First-principles data

When trigonal InAlAsSb in P3m1 is calculated with GGA-PBEsol, the elastic modulus C$_{44}$ is 20.87 GPa, the VRH Poisson's ratio is 0.292, the empirically estimated Vickers hardness is 3.965 GPa, the longitudinal sound speed in the polycrystalline material is 4.268 km/s, the transverse wave speed c$_{T}$ in a polycrystalline solid is 2.315 km/s and the Debye temperature derived from elastic moduli is 251.2 K.

When SiC in P63/mmc (at 4 GPa) is calculated with vdW-DF2, the average volume per atom is 14.7 Å³ per atom. Experiment gives SiC (R3m) at ambient pressure a volume of 10.36 Å³/atom (diffraction).

When orthorhombic HfZrTiN$_{3}$ in Imm2 (-0.75% biaxial strain in the (001) plane) is calculated with rev-vdW-DF2, the electronic DOS in a window of about ±0.2 eV centered on the Fermi energy is 0.383 states/eV per atom, the strain energy per atom is 2.032 meV atom⁻¹ and the average in-plane stress (tensile positive) is -3.978 GPa.

We ran PBE+D3(BJ) on trigonal Zn$_{2}$SSe in P3m1 (remark: without LO-TO splitting) and found that its highest Γ-point phonon frequency is 354 1/cm.

When orthorhombic Mg$_{2}$Cd$_{3}$Hg$_{3}$Te$_{8}$ in P222 is calculated with PET-OMAD-S+D3(BJ) (machine-learned potential), the average volume per atom is 32.9 Å³ per atom.

We ran PBE0 on cubic BN in F$\bar{4}$3m (+2% biaxial strain in the (001) plane, other dimensions held) and found that its computed lowest direct band-gap energy E$_{dir}$ is 10.80 eV. Measurements on BN (hexagonal layered, P63/mmc) find a smallest direct gap of 6.36 eV (film, 300 K, photocurrent excitation spectroscopy).

We ran GGA-PBE on tetragonal CaTiO$_{3}$ in P4mm (remark: without LO-TO splitting) and found that its highest Γ-point phonon frequency is 723 1/cm.

We ran rev-vdW-DF2 on hexagonal ScBN$_{2}$ in P$\bar{6}$m2 (on the lattice of AlBN2) and found that its computed E$_{g}$ is 0.00 eV.